DFT results

| crystal | symmetry | theory | cell volume per atom [Å³/atom] | measured |
|---|---|---|---|---|
| weberite lead pyroantimonate | Ima2 | DFT-r2SCAN | 14.1 | volume = 13.93 Å³/atom (diffraction) |